orthorhombic mercury monoxide (HgO) (Ama2, #40)
functional: rev-vdW-DF2
average volume per atom: 17.4 Å3/atom
lab value: HgO (Imm2): volume 16.13 Å³/atom (diffraction)

trigonal CaSnB2O6 (P-31c, #163)
functional: DFT-r2SCAN
average volume per atom: 11.1 Å3/atom
lab value: CaSnB2O6 (R-3): volume 10.96 Å³/atom (diffraction)

cubic AlPtCu2 (F-43m, #216)
functional: DFT-PBE
average volume per atom: 13.5 Å3/atom

rhombohedral Ta5B12 (R-3m, #166), ISPIN = 1
functional: DFT-r2SCAN
average volume per atom: 9.4 Å3/atom

cubic barium lithium fluoride (LiBaF3) (Pm-3m, #221)
functional: DFT-PBE
average volume per atom: 13.1 Å3/atom

tetragonal Al2BaSe4 (P4/nbm, #125)
functional: r2SCAN+rVV10
average volume per atom: 28.5 Å3/atom

tetragonal HgTl2F6 (P4/nmm, #129)
functional: DFT-r2SCAN
average volume per atom: 19.6 Å3/atom

tetragonal MnLi3P2 (I-42d, #122)
functional: DFT-r2SCAN
average volume per atom: 16.2 Å3/atom

hexagonal TaTi4P5 (P-6m2, #187)
functional: DFT-r2SCAN
average volume per atom: 15.6 Å3/atom

cubic NiZr3 (Pm-3n, #223)
functional: DFT-r2SCAN
average volume per atom: 19.5 Å3/atom

orthorhombic Ni3Th2Si2 (Cmcm, #63)
functional: DFT-r2SCAN
average volume per atom: 17.9 Å3/atom

Sc3Ti2GeSi2 (Cmcm)
functional: DFT-PBE
average volume per atom: 17.9 Å3/atom

monoclinic Co2RbO4 (Cc, #9)
functional: r2SCAN+U
average volume per atom: 16.7 Å3/atom

Li2Si (R-3m)
functional: DFT-PBE
average volume per atom: 16.7 Å3/atom

rhombohedral Y3LaO6 (R3, #146)
functional: DFT-r2SCAN
average volume per atom: 15.2 Å3/atom

orthorhombic tin dichloride (SnCl2) (Pnma, #62)
functional: DFT-PBE
average volume per atom: 30.9 Å3/atom
lab value: volume 26.49 Å³/atom (diffraction)